DFT results

compound  symmetry  case  experiment  theory  remark  highest phonon wavenumber at q = 0 (without LO–TO splitting) [cm⁻¹]
trigonal Hf3Ti3Al6C10  P-3m1, no. 164  -  -  PET-OMat-S (machine-learned potential)  without LO-TO splitting  841
monoclinic SnGe7Se8  Cm, no. 8  -  -  rVV10  without LO-TO splitting  209
anatase (titanium dioxide)  -  9 GPa  TiO2 (anatase, I41/amd) at ambient pressure: highest zone-centre phonon = 639 cm⁻¹ (powder, Raman)  DFT-PBEsol  without LO-TO splitting  653
tetragonal SiTeH2  P4/mmm, no. 123  -  -  PET-OMAD-S (machine-learned potential)  without LO-TO splitting  1438
Ge2SSe  -  free-standing 2D crystal, biaxially strained in plane by +2%  -  DFT (LDA)  without LO-TO splitting  318
hcp Fe  P63/mmc  +0.5% biaxial strain in the (0001) plane  -  DFT-PBEsol  without LO-TO splitting  342
Al2SeS  -  free-standing 2D crystal  -  DFT-PBEsol  without LO-TO splitting  474
L12 TiPd3  -  -  -  PET-OMat-S (machine-learned potential)  without LO-TO splitting  205
Ga2CO  P3m1  -  -  SevenNet-l3i5 (machine-learned potential)  without LO-TO splitting  642
trigonal Al2NP  P3m1, no. 156  -  -  DFT-PBEsol  without LO-TO splitting  642
cubic YZrPt4  F-43m, no. 216  -  -  PET-OMat-S (machine-learned potential)  without LO-TO splitting  241
sodium chloride  -  -  NaCl (Fm-3m): highest zone-centre phonon = 164 cm⁻¹ (film, far-infrared transmission)  revPBE  without LO-TO splitting  134
SnSiGe2  I-42d  -1% biaxial strain in the (001) plane  -  GFN1-xTB (tight binding)  without LO-TO splitting  364
α-ZrNI  Pmmn  -  -  PBE+D3(BJ)  without LO-TO splitting  628
trigonal HfZrS4  P-3m1, no. 164  under uniaxial strain of -0.8% in the [1-100] direction  -  PBE+D3(BJ)  without LO-TO splitting  348
WO3  Pm-3m  -1% uniaxial strain along [001]  -  MACE-MPA-0 (machine-learned potential)  without LO-TO splitting  615
Ruddlesden-Popper Sr2TiO4  I4/mmm  -  highest zone-centre phonon = 578 cm⁻¹ (powder, Raman)  DFT-PBEsol  without LO-TO splitting  557
Mg2SSe  P4/mmm  +1.5% uniaxial strain along [110], other dimensions held  -  DFT-PBEsol  without LO-TO splitting  264
hexagonal PbFCl  P63/mmc, no. 194  -  -  DFT-PBE  without LO-TO splitting  237
orthorhombic ZrHf3Si4  Cmc21, no. 36  -  -  MACE-MPA-0 (machine-learned potential)  without LO-TO splitting  370
rhombohedral MgCdS2  R-3m, no. 166  under uniaxial strain of -2.4% in the [11-20] direction  -  DFT-PBE  without LO-TO splitting  277
rock-salt NbC  Fm-3m  -4.5% biaxial strain in the (111) plane  unstrained NbC (Fm-3m): zone-centre TO phonon = 17 THz (zone-centre optical mode, TO and LO not distinguished)  MEAM (force field)  without LO-TO splitting  548
tetragonal ZrHfN2  P4/mmm, no. 123  -  -  DFT-PBE  without LO-TO splitting  502
orthorhombic TiNbCu4Al2  Pmm2, no. 25  -  -  PET-OMat-S (machine-learned potential)  without LO-TO splitting  359